Calculated properties

When Cd substituting for In in InGa7Se6S2 (P3m1) (1 in 4) is calculated with DD-RSH-CAM, the calculated widest gap near the Fermi level is 1.214 eV and the calculated gap between filled and empty levels is 0.000 eV. We ran DFT (r2SCAN) on a P dopant on a N site in hexagonal Cl3La4NS3 (P6_3mc, No. 186) (1/4 substitution) and found that its substitution energy is 3.01 eV. We ran r2SCAN+SOC on an Y dopant on a Sr site (9-fold site) in tetragonal Nb3O10Sr4 (I4/mmm, No. 139) (1/8 substitution) (remark: doubtful: it includes the strain energy of another functional's geometry) and found that its substitution energy is 0.96 eV. When In substituting for Mg (next to 4 Mg and 4 Zr) in Mg2ZrRh (F-43m) (1 in 16) is calculated with DFT (PBEsol), the density of states within about 0.4 eV of the Fermi level is 0.791 states/eV per atom. We ran PET-OMat-S (machine-learned potential) on a Hf dopant on a Ti site in trigonal Al3Ru6Ti2W (P-3m1, No. 164) (1/6 substitution) and found that its substitution energy is 0.13 eV. When a Te dopant on a Ge site in cubic antiperovskite Ca3GeO (1/8 substitution) is calculated with DFT (r2SCAN) (remark: doubtful: the k-mesh, or the interpolation on it, may be too coarse), the substitution energy is -0.37 eV. When a neutral native Ga interstitial in monoclinic AlGa2In2N5 (Cm, No. 8) (vs. pure elements, 30 atoms/cell) is calculated with DFT (PBEsol), the defect formation energy is 6.09 eV. When a (010)-oriented surface of monoclinic AsGa3InN3 (Cm, No. 8) (thickness t = 7.0 Å) is calculated with optB88-vdW (remark: doubtful: it includes the strain energy of another functional's geometry), the surface energy is 0.60 J/m². When an Al dopant on a Cd site in orthorhombic CdO2Zn (Cmmm, No. 65) (1/8 substitution) is calculated with DFT (r2SCAN), the substitution energy is -4.36 eV. We ran DFT-LDA on a sheet of HfTiSe2Te2 (Cm) (1 layer) and found that its calculated band gap is 0.00 eV. We ran mBJ on the neutral Li interstitial in cubic Al6BGaN8 (F-43m, No. 216) (supercell of 32 atoms) (remark: doubtful: the moment doesn't fit the electron count, so bands are partly filled on this k-mesh) and found that its net spin moment of the cell is 0.889 μB and its largest spin moment on one atom is 0.258 μB. We ran DFT (r2SCAN) on vacancy-ordered double perovskite Cs2TeBr6 (Fm-3m) and found that its lattice constant a is 11.07 Å. In the lab, it shows a = 10.916 Å (single crystal, 293 K, single-crystal X-ray diffraction).